Computed values

[WC] ordered GaSb0.75P0.25 in P-43m (remark: doubtful): electronic DOS in a window of about ±0.2 eV centered on the Fermi energy = 0.015 states/eV per atom
[r2SCAN] AgPt in P-6m2, uniaxial strain ε = +1.5% along [0001]: electronic DOS in a window of about ±0.2 eV centered on the Fermi energy = 0.376 states/eV per atom, ⟨vF⟩ = 9.230 10⁵ m/s, strain energy per atom = 2.084 meV per atom, σ_uniaxial (tensile > 0) = 2.959 GPa
[r2SCAN+D3(BJ)] Ca2P in R-3m: electronic DOS in a window of about ±0.2 eV centered on the Fermi energy = 0.508 states/eV per atom, ⟨vF⟩ = 3.522 10⁵ m/s
[PBEsol] Cu6PbSb in P4/mmm: electronic DOS in a window of about ±0.2 eV centered on the Fermi energy = 0.293 states/eV per atom
[PBE] Al3AsGa2N4 in R3m (remark: doubtful): electronic DOS in a window of about ±0.2 eV centered on the Fermi energy = 0.121 states/eV per atom
[SCAN] B2 CeMg in Pm-3m (remark: doubtful): electronic DOS in a window of about ±0.2 eV centered on the Fermi energy = 3.868 states/eV per atom, spin polarization P close to the Fermi level = 74.36 %
[r2SCAN] ordered Pt2Ge0.5Si0.5 in P-6m2: electronic DOS in a window of about ±0.2 eV centered on the Fermi energy = 0.393 states/eV per atom
[AM05] Co4Fe3Pt in Cmmm, uniaxial strain ε = -1.2% along [001]: electronic DOS in a window of about ±0.2 eV centered on the Fermi energy = 0.690 states/eV per atom, spin polarization P close to the Fermi level = -46.77 %, max. atomic spin moment ms = 2.728 μB
[SCAN] Si4Ti3W in Pmm2, uniaxial strain ε = -1.5% along [001] (remark: doubtful: the average over energy may be far from the value at the Fermi level itself, and can even change the other way): electronic DOS in a window of about ±0.2 eV centered on the Fermi energy = 0.433 states/eV per atom
[WC] ZrTiNi2Si4 in Pm, +3% biaxial strain in the (010) plane: electronic DOS in a window of about ±0.2 eV centered on the Fermi energy = 0.350 states/eV per atom
[r2SCAN] TiPdNi2Si4 in Pm, +5.4% shear strain between [001] and [010]: electronic DOS in a window of about ±0.2 eV centered on the Fermi energy = 0.515 states/eV per atom
[r2SCAN] AlGa2PSb2 in P3m1, +2.25% (0001) biaxial strain: electronic DOS in a window of about ±0.2 eV centered on the Fermi energy = 0.038 states/eV per atom, strain energy per atom = 10.22 meV per atom, average in-plane stress (tensile positive) = 2.711 GPa
[PBEsol] BIn2Sb3 in Imm2: electronic DOS in a window of about ±0.2 eV centered on the Fermi energy = 0.083 states/eV per atom
[PBEsol] Se5SnZn4 in I4/mmm: electronic DOS in a window of about ±0.2 eV centered on the Fermi energy = 0.194 states/eV per atom
[PBEsol] CoPd in Pm-3m: electronic DOS in a window of about ±0.2 eV centered on the Fermi energy = 1.631 states/eV per atom, spin polarization P close to the Fermi level = -88.30 %, max. atomic spin moment ms = 2.020 μB; vs measured: Co0.5Pd0.5 (alloy, Fm-3m): ordered moment 1.97 μB (for Co, magnetic diffuse neutron scattering)
[LDA] GePd3PtSi3 in Pm: electronic DOS in a window of about ±0.2 eV centered on the Fermi energy = 0.271 states/eV per atom